Calculated properties

crystal, symmetry, case, measured, functional, remark, result
Al4GaP4Sb, Cm, -, -, GGA-PBEsol, doubtful: it includes the strain energy of another functional's geometry, enthalpy of formation -0.41 eV/atom
MgCdZn2O4, Pmm2, "Ga replacing Cd, biaxial ε_∥ = -3% on (100) ≡ {100}_tet, doping level 1/4", -, AM05, -, energy of substitution -1.71 eV
NaLiTaNbO6, R3, -, -, GGA-PBEsol, -, ρ 5.868 g cm⁻³; average distance from each atom to its closest neighbor 1.975 Å; a-axis lattice constant 5.336 Å; cell parameter along the c axis 13.76 Å; average distance d_avg from Nb to the 6 nearest atoms 1.990 Å; average distance d_avg from Ta to the 6 nearest atoms 1.993 Å
CdHgSTe, R3m, "Sb substituting for Te, 1 in 7", -, GGA-PBEsol, doubtful, total magnetic moment per cell 0.241 μ_B; largest single-site spin moment (m_max) 0.039 μ_B
CrTiZrN3, Imm2, "(010) surface, 8.8 Å film", -, r2SCAN meta-GGA, -, electron work function 2.88 eV
Sc2O3 (scandia), R-3c, "(0001)-oriented surface, 4.7 Å thick film", -, GGA-PBEsol, -, surface energy σ 1.57 J/m^2
RbAlHf2SO5, Pmmm, -, -, GGA-PBE, -, average S nearest-neighbor distance 2.333 Å
PtNiGe2, Pmn21, "(100) surface, 5.4 Å film", -, GGA-PBEsol, -, average distance from each atom to its closest neighbor 2.373 Å; film thickness (nucleus to nucleus) 3.579 Å; shortest nearest-neighbor distance 2.300 Å
ordered PbS0.5Se0.5, Pmn21, -, -, GGA-PBEsol, -, min. optical phonon freq. at Γ (imag. as negative) 20.72 cm-1
LiAlC, F-43m, -, -, GW (G0W0@PBE), -, calculated E_g 1.45 eV
bcc indium, -, "(111)-oriented surface, 10.7 Å thick film", "In (I4/mmm): work function = 4.09 eV (polycrystal, photoelectric effect)", GGA-PBE, -, electron work function 3.75 eV
K3NaTe2O8, P-3m1, -, -, GGA-PBEsol, -, enthalpy of formation -1.40 eV/atom
SnGeSi2O8, P1, -, -, rigid-ion Morse (force field), -, volume 16.6 A^3/atom
ordered Mg0.25Zn0.75O, Pm-3m, "neutral Mg vacancy, supercell size: 32 atoms, reference: pure elements", -, MACE-MPA-0 (machine-learned potential), -, E_f 6.03 eV
GaAlPSb, R3m, "(11-20)-oriented surface, 4.1 Å thick film", -, GGA-PBEsol, -, calculated E_g 0.60 eV
ScIrAs, P-62m, "S replacing As (next to 6 Ir and 3 Sc), S doping level: 11.1%", -, GGA-PBEsol, -, density of electronic states g(E) within roughly 0.4 eV on either side of the Fermi level 0.439 states/eV per atom
MgCd2SeTe2, P3m1, "(11-20) surface, 8.9 Å film", -, r2SCAN meta-GGA, -, average distance from each atom to its closest neighbor 2.674 Å; film thickness (nucleus to nucleus) 7.540 Å; shortest nearest-neighbor distance 2.523 Å
ScAuSi, P-6m2, "In replacing Au, on 1 of 8 sublattice sites", -, r2SCAN meta-GGA, -, a-axis lattice constant 4.251 Å; cell parameter along the c axis 6.946 Å; average distance from the impurity site to the 3 nearest atoms 2.630 Å; relative change in volume per atom 2.272 %
ilmenite sodium niobium oxide, -, -, "NaNbO3 (rhombic, Pbcm): formation enthalpy = -1325 kJ/mol (298 K)", SevenNet-0 (machine-learned potential), -, enthalpy of formation -2.45 eV/atom
CdZn2Se3, P3m1, "(11-20)-oriented surface, 6.1 Å thick film", -, HSE06@PBE, -, "calculated direct gap E_g,dir 2.767 eV"
In2GaAlSb4, P3m1, "(11-20) surface, 4.5 Å film", -, GGA-PBEsol, -, EA 3.77 eV
Mg2SnS3, Immm, "(010) surface, 8.2 Å film", -, HSE06 hybrid DFT, -, EA 3.08 eV
MgAg, R-3m, -, "MgAg (Pm-3m): formation enthalpy = -36.9 kJ/mol (at 273 K, by solution calorimetry)", DFT-LDA, -, enthalpy of formation -0.13 eV/atom
NbAlMo, P3m1, "(11-20)-oriented surface, 11.3 Å thick film", -, r2SCAN+SOC, doubtful: it includes the strain energy of another functional's geometry, surface energy σ 2.31 J/m^2
KSn2AsBr2, P-6m2, "(11-20)-oriented surface, 8.3 Å thick film", -, HSE06 hybrid DFT, -, calculated E_g 0.94 eV
Sr2ZrRuO6, P4/mmm, -, -, GGA-PBEsol, -, spin polarization around the Fermi energy -9.93 %; largest single-site spin moment (m_max) 0.578 μ_B
rock-salt barium monoxide, -, "(001)-oriented surface, 8.4 Å thick film", -, DFT-LDA, doubtful: it includes the strain energy of another functional's geometry, surface energy σ 0.51 J/m^2
beta-GaSe, P63/mmc, "sheet, 3 layers", GaSe (phase not stated): electron affinity = 3.35 eV, PBEsol+D3, -, EA 3.93 eV
ordered InP0.5Sb0.5, P-4m2, -, -, GGA-PBE, doubtful, G_VRH 21.43 GPa; modulus of elasticity (Hill average) 55.60 GPa; elastic stiffness coefficient c11 74.36 GPa; elastic stiffness coefficient c12 27.94 GPa; elastic stiffness coefficient c13 34.71 GPa; elastic stiffness coefficient c33 68.58 GPa
VW2N3, Amm2, "Sn replacing W (site 1 of 2), Sn doping level: 10%", -, r2SCAN meta-GGA, -, a-axis lattice constant 2.830 Å; unit-cell edge length b 2.843 Å; cell parameter along the c axis 14.72 Å; average distance from the impurity site to the 6 nearest atoms 2.309 Å; relative change in volume per atom 2.123 %
Ba2LiOsO6, Fm-3m, "Sb substituting for Os, 1 in 4", -, revPBE, doubtful: it includes the strain energy of another functional's geometry, energy of substitution 0.78 eV
Hg2AsI, R3m, "atomically thin sheet, 1-layer slab", -, DFT-LDA, doubtful, electron work function 4.22 eV